Formula  Space group  Method  r2SCAN volume at 300 K including vibrational effects [Å^3/atom]  measured
Ba3Lu4O9  R3  r²SCAN, at 300 K with vibrations  16.33  volume = 16.24 Å³/atom (diffraction)
rock-salt LiF  -  r²SCAN, at 300 K with vibrations  8.28  volume = 8.17 Å³/atom (diffraction)
ordered Zr0.5Ti0.5B2  P6/mmm  r²SCAN, at 300 K with vibrations  9.49  -
D022 NbAl3  I4/mmm  r²SCAN, at 300 K with vibrations  15.92  -
Te2Cl  Pnma  r²SCAN+rVV10, at 300 K with vibrations  31.89  -